DFT results

| crystal | space group | case | method | remark | highest zone-center phonon frequency [cm-1] | experimental value |
|---|---|---|---|---|---|---|
| α-lithium gallium oxide | R3̄m | - | PBEsol | without LO-TO splitting | 565 | - |
| ordered MoS₁.₇₅Se₀.₂₅ | P3m1 | - | GFN1-xTB (tight binding) | doubtful: it relaxed to a cell whose proportions differ from the given one's by over 8%; without LO-TO splitting | 404 | - |
| Fe₃Co₅ | Pm | - | EAM (force field) | doubtful; without LO-TO splitting | 328 | - |
| Cd₂HfZrO₆ | Fm3̄m | - | SevenNet-l3i5 (machine-learned potential) | without LO-TO splitting | 898 | - |
| IrCoSi₄ | R3̄m | - | SevenNet-l3i5 (machine-learned potential) | without LO-TO splitting | 368 | - |
| YHF | F4̄3m | - | MACE-MPA-0 (machine-learned potential) | without LO-TO splitting | 852 | - |
| Mn₂Co₃Pd₃ | P4̄m2 | - | MACE-MPA-0 (machine-learned potential) | without LO-TO splitting | 219 | - |
| trigonal Te | P3121 | +3% biaxial strain in the (0001) plane, other dimensions held | PET-OMat-S+D3(BJ) (machine-learned potential) | without LO-TO splitting | 133 | unstrained Te (P3221): highest zone-centre phonon 142 cm⁻¹ (Raman) |
| hexagonal close-packed elemental rubidium | - | - | MACE-MPA-0 (machine-learned potential) | without LO-TO splitting | 49 | - |
| wurtzite zinc(II) selenide | P6₃mc | (0001)-plane biaxial strain: +0.75% | PBEsol | without LO-TO splitting | 213 | unstrained ZnSe (zinc blende, F-43m): highest zone-centre phonon 205 cm⁻¹ (powder, 300 K, Raman scattering) |
| Sr2GeTiO6 | P-3m1 | - | SevenNet-l3i5 (machine-learned potential) | without LO-TO splitting | 674 | - |
| In₄AsN₃ | P4̄3m | - | LDA | without LO-TO splitting | 483 | - |
| VCoSi | F4̄3m | - | MACE-MPA-0 (machine-learned potential) | without LO-TO splitting | 333 | - |
| Ga₇Sb₆As | R3m | - | PET-OMAD-S (machine-learned potential) | without LO-TO splitting | 243 | - |
| delta-tantalum mononitride | Fm3̄m | - | r²SCAN | doubtful; without LO-TO splitting | 356 | - |
| ordered Cd₀.₅Zn₀.₅Te | P3m1 | - | Stillinger-Weber (force field) | without LO-TO splitting | 265 | - |
| CdSiN2 | R3m | +1% biaxial strain in the (0001) plane | PET-MAD-S 1.6 (machine-learned potential) | without LO-TO splitting | 1061 | - |
| Ta₂MoHg | Fm3̄m | - | PET-OMAD-S (machine-learned potential) | without LO-TO splitting | 178 | - |
| HfW2CN2 | P3m1 | - | SevenNet-0 (machine-learned potential) | doubtful: it relaxed to a cell whose proportions differ from the given one's by over 8%; without LO-TO splitting | 591 | - |
| GeTi₂O₆ | C222 | - | rigid-ion Morse (force field) | without LO-TO splitting | 1006 | - |
| In₂ScAlO₆ | P6̄m2 | - | MACE-MPA-0 (machine-learned potential) | without LO-TO splitting | 709 | - |
| LiPb₂ReO₆ | Fm3̄m | - | PBEsol | without LO-TO splitting | 820 | - |
| WMoSe₂Te₂ | P3m1 | - | optB88-vdW | without LO-TO splitting | 305 | - |
| CoAl₃ | P4/mmm | (001)-plane biaxial strain: +0.8% | PBEsol | without LO-TO splitting | 315 | - |